Calculated properties

Ga6AlInSb8 (No. 42), two solute atoms far from each other by DFT-PBEsol -> defect–defect interaction energy (negative if attractive) -0.009 eV
CrB-type NiB, O_B, 8.33% O doping by r²SCAN+rVV10 -> DOS within ~0.4 eV of EF 0.355 states/eV per atom
Sn2TeS6 (P-31m), sheet, 2 layers by rev-vdW-DF2 -> ionization potential (IP) 6.21 eV
Na2Ti6O13 (C2/m), Cd substituting for Na, 1 in 4 by r²SCAN+rVV10 -> substitutional energy 2.99 eV
MoWCl6Br2 (Imm2) by r²SCAN+rVV10 -> cell volume per atom 24.3 A^3/atom
Ga2Y2Mg (No. 127) by DFT (r2SCAN) -> lattice parameter a 7.378 angstrom, unit cell dimension c 4.283 angstrom, ρ 4.866 g cm⁻³, avg. NN distance rNN 2.819 angstrom, shortest interatomic distance 2.575 angstrom
V2ZnO6 (No. 38) by DFT (r2SCAN) -> computed largest energy gap near the Fermi level 1.944 eV, computed E_LUMO − E_HOMO 1.944 eV; vs experimental value: V2ZnO6 (C2/m): band gap 2.09 eV (powder, diffuse reflectance)
Pt3Fe2Mo (No. 123), (101) surface, 10.5 Å thick layer by hybrid DFT (HSE06) (remark: doubtful: it includes the strain energy of another functional's geometry) -> surface energy σ 2.24 J/m²